[SG4] Sr₂Pd₃Ge (strontium palladium germanide) in R-3m, neutral palladium vacancy, supercell size: 24 atoms: DOS near E_F (about ±0.4 eV) = 0.429 states/eV per atom
[GGA-PBEsol] intermetallic YAu₂ in I4/mmm: enthalpy of formation = -0.88 eV per atom [observed: formation enthalpy = -253.8 kJ/mol (high-temperature direct synthesis calorimetry)]
[HSE12s] Hf2ZrN2 in R3m: DOS near E_F (about ±0.2 eV) = 0.453 states/eV per atom
[r²SCAN] beta-magnesium molybdate, substitutional titanium on the magnesium site (site 2 of 2), substituted fraction x = 1/4: total spin moment m_s of the cell = 1.999 Bohr magnetons, largest on-site spin moment = 0.776 Bohr magnetons, median of the energy distribution of optical transitions = 1.007 eV